How well do first-principles methods describe rhombohedral KNbO3?

Highest zone-center phonon (calculated without LO-TO splitting). Calculations give 591.4 cm⁻¹ with DFT (r2SCAN), 619.5 cm⁻¹ with HSE12, 568.5 cm⁻¹ with PET-MAD-S 1.6 (machine-learned potential), 591.2 cm⁻¹ with revPBE, 586 cm⁻¹ with DFT-PBE, 588.1 cm⁻¹ with r2SCAN+D3(BJ), 550.2 cm⁻¹ with PET-OMAD-S+D3(BJ) (machine-learned potential), 562 cm⁻¹ with DFT (LDA), 571.7 cm⁻¹ with MACE-MPA-0 (machine-learned potential), 589.1 cm⁻¹ with r2SCAN+D3(BJ)-ATM, 554.5 cm⁻¹ with PET-OMAD-S (machine-learned potential), 573.5 cm⁻¹ with optB88-vdW, 567.6 cm⁻¹ with DFT-PBEsol and 616.1 cm⁻¹ with hybrid DFT (HSE06). Experiment gives 600 cm⁻¹ (A1(TO) frequency).